Computed values

DFT (PBEsol) predicts that Fe₈Co₃Pt₂Ni₃ (Amm2) has a lattice constant a of 2.590 Å, a lattice constant b of 5.129 Å, a lattice constant c of 27.79 Å, a density of 10.70 g/cm³ and a mean distance to the nearest neighbour of 2.489 Å.
DFT (PBEsol) predicts that BaCuGa₃ (I4mm) ((001) in-plane biaxial strain of +1.6%) has a volume of 21.2 Å³/atom.
BEEF-vdW predicts that n-decane (C₁₀H₂₂) (at a pressure of 1.5 GPa) has a mean electron mass of 0.86 m_e.
DFT (r2SCAN) gives Cd₄Mg₂SeTe₅ (Cm) (in the Hg₄Mg₂SeTe₅ lattice) a hole mass (harmonic mean over directions) of 0.292 m_e.
vdW-DF predicts that Cu3PSe4 (I-42m) has a bulk modulus of 51 GPa.
hybrid DFT (HSE06) gives hcp aluminum (P6₃/mmc) (-1.6% uniaxial strain parallel to [0001]) (remark: doubtful: the k-mesh, or the interpolation on it, may be too coarse) a volume of 16.3 Å³/atom. Measurements on unstrained Al (Fm-3m) find a volume of 16.41 Å³/atom (diffraction).
GW (G₀W₀@r2SCAN) predicts that CsLiZrF₆ (P312) ((0001) in-plane biaxial strain of -3%) has a calculated smallest direct gap of 10.71 eV.
r2SCAN+D3(BJ) predicts that Si₂H₂Cl₄ (P2₁/c) (at a pressure of 2 GPa) (remark: without LO-TO splitting) has a top optical phonon of 2324 cm-1.
DFT-LDA predicts that Sr₂LuAsO₆ (C2/m) (remark: doubtful: it includes the strain energy of another functional's geometry) has an energy of formation of -2.96 eV/atom.
DFT-LDA predicts that Fe₄CoRh (F-43m) has a calculated band gap of 0.00 eV.
hybrid DFT (HSE06) predicts that CaZrPb2O6 (F-43m) has a density of 7.402 g/cm³, a mean distance to the nearest neighbour of 2.236 Å, a lattice constant a of 8.320 Å and a mean distance from the Zr site to its 6 nearest neighbours of 2.054 Å.
DFT (r2SCAN) predicts that NaIn2Cl3 (Immm) has a hole mass (harmonic mean over directions) of 0.634 m_e.
DFT (r2SCAN) predicts that SrTaNO₂ (Ima2) has a volume of 13.2 Å³/atom.
vdW-DF-C09 predicts that PtAgF₄ (C2/m) has an energy of formation of -1.17 eV/atom.
SevenNet-l3i5 (machine-learned potential) gives Sc4C3 (I-43d) (-1.6% biaxial strain in the (110) plane) an energy relative to the unstrained cell of 5.594 meV/atom and a mean in-plane stress, positive in tension of -4.173 GPa.
SevenNet-0 (machine-learned potential) gives PtRuGeSi (Pm) (remark: doubtful: it relaxed to a cell whose proportions differ from the given one's by over 8%) an energy of formation of -0.58 eV/atom.